Computed values

At the HSE12s+SOC level, MgTa2O6 (magnesium tantalum oxide) (C2/m, No. 12) (remark: doubtful) shows an electron effective mass of 1.51 mₑ. At the PBEsol+D3(BJ) level, w-BN (P63mc, No. 186) ([11-20], [1-100] shear strain component = +2.25%) (remark: without LO-TO splitting) shows a top zone-centre optical mode of 1127 cm-1. In experiments on unstrained BN (hexagonal, P63/mmc), the highest zone-centre phonon is 1370 cm⁻¹ (Lorentz oscillator parameters from literature infrared data). According to WC, Ga2BP3 (I-4m2, No. 119) has a theoretical bandgap energy of 0.53 eV. At the PBE0 level, GaBNAs (P-6m2) (at 2 GPa) (remark: doubtful) shows a theoretical E_g^dir of 1.042 eV. According to GW (G0W0 from HSE06), CsBrF2 (Pnnm) (+0.5% biaxial strain in the (010) plane) has a theoretical bandgap energy of 8.10 eV. According to DFT (r2SCAN), LaTiAs2 (lanthanum titanium arsenide) (R-3m, No. 166) has an electron-phonon resistivity at 300 K of 36.2 μΩ cm. According to DFT-PBEsol, the Y-Ag-Zn compound YAg2Zn2 (I4/mmm, No. 139) (-1.2% isotropic strain within the (110) plane) has a density of electronic states g(E) within roughly 0.2 eV on either side of the Fermi level of 0.534 states/eV per atom, a strain-induced change in total energy of 2.775 meV/atom and an average in-plane normal stress (+ tensile, − compressive) of -2.087 GPa. At the DFT (LDA) level, fluorite-type CoSi2 (Fm-3m) shows a V/N of 12.3 A^3/atom. Experiment gives it a volume of 12.87 Å³/atom (diffraction).